Be (space group P6_3/mmc, No. 194) by GGA-PBEsol -> volume 7.8 Å³/atom; vs measured: volume = 8.11 Å³/atom (diffraction)
Rb4Pd2SeS3 (space group Cm) by GGA-PBEsol -> bulk modulus 34 GPa
Pb2HgZn3O6 (space group P3m1) by HSE -> computed band gap 0.89 eV
CdPtH6 (space group R-3) by mBEEF -> formation energy 0.08 eV/atom
Al3NP2 (space group Imm2), at 5 GPa by SevenNet-0+D3(BJ) (machine-learned potential) (remark: doubtful: it relaxed to a cell whose proportions differ from the given one's by over 8%) -> volume 15.5 Å³/atom
CaAuO2 (space group C2/m, No. 12) by r2SCAN+D3(BJ)-ATM -> lowest optical phonon at the zone centre (negative if imaginary) 77.21 cm⁻¹, mean electronic relative permittivity 7.013, long-wavelength refractive index (mean over directions) 2.648
Ti2WIn (space group P4/mmm, No. 123) by HSE03+SOC (remark: without LO-TO splitting) -> highest zone-center phonon frequency 297 cm-1
Sr3ZnO (space group Pm-3m, No. 221) by r²SCAN -> volume 27.5 Å³/atom
KNaTeBr4Cl2 (space group C2, No. 5) by LDA (remark: doubtful: it relaxed to a cell whose proportions differ from the given one's by over 8%) -> volume 31.1 Å³/atom
CuAgHgSnSe2Te2 (space group C2), +1.6% biaxial strain in the (010) plane, other dimensions held by r²SCAN -> lowest optical phonon at the zone centre (negative if imaginary) 21.84 cm⁻¹
In2SSeTe (space group P2_1/m, No. 11) by vdW-DF2 -> formation energy -0.42 eV/atom
CsI2 (space group C2/m, No. 12) by r²SCAN -> static dielectric constant 11.2
InGa3AlSb5 (space group R3m, No. 160), biaxially strained by -2% in the (0001) plane by HISS -> computed smallest direct gap 0.990 eV, energy relative to the unstrained cell 9.916 meV/atom, mean in-plane stress, positive in tension -2.768 GPa
thortveitite (Sc2Si2O7) (space group C2/m) by GGA-PBEsol -> mean distance from Sc to its 6 nearest neighbours 2.117 Å
VPtO4 (space group I4_1md, No. 109) by GGA-PBEsol (remark: not the ground state) -> volume 10.3 Å³/atom
Li2LuBiTe4 (space group P2/m, No. 10) by r²SCAN -> lattice constant a 7.520 Å, lattice constant b 4.338 Å, lattice constant c 7.559 Å, density 6.494 g/cm³, mean distance to the nearest neighbour 3.049 Å, β of the conventional cell 109.6 °
Mn5Mo (space group C2/m, No. 12) by r2SCAN+rVV10 (remark: doubtful) -> density of states within about 0.2 eV of the Fermi level 0.859 states/eV per atom, spin polarisation near the Fermi level -36.66 %, largest spin moment on one atom 3.539 μB
NaCl-type CsBr by QSGW -> computed band gap 7.70 eV; vs measured: CsBr (Pm-3m): band gap = 7.3 eV
K2SnBr4 (space group C2/m) by GGA-PBEsol (remark: without LO-TO splitting) -> highest zone-center phonon frequency 136 cm-1
fluorite-type PtSn2 (space group Fm-3m) by r2SCAN+rVV10 -> density of states within about 0.2 eV of the Fermi level 0.313 states/eV per atom, mean Fermi velocity 9.295 10⁵ m/s, Drude plasma energy (mean over directions) 5.886 eV, resistivity times mean free path, ρλ (mean over directions) 14.67 10⁻¹⁶ Ω m²
YScO3 (space group R3c, No. 161) by r2SCAN+D3(BJ) -> computed band gap 5.15 eV; vs measured: YScO3 (amorphous): band gap = 6.0 eV (film)
Lu4N2TeSSe (space group Cm, No. 8) by GGA-PBEsol (remark: doubtful) -> mean electronic relative permittivity 8.234, long-wavelength refractive index (mean over directions) 2.869
MgCdSeS (space group Pmm2), -2.25% biaxial strain in the (001) plane, other dimensions held by HSE -> computed band gap 1.63 eV
Hf2Zr3Rh (space group R-3m, No. 166), in the unit cell of Hf2Ti3Rh by GGA-PBEsol -> density of states within about 0.2 eV of the Fermi level 0.939 states/eV per atom, Drude plasma energy (mean over directions) 3.874 eV, Drude plasma energy (in the basal plane) 3.666 eV, Drude plasma energy (along c) 4.260 eV, resistivity times mean free path, ρλ (mean over directions) 12.89 10⁻¹⁶ Ω m², resistivity times mean free path, ρλ (in the basal plane) 14.07 10⁻¹⁶ Ω m²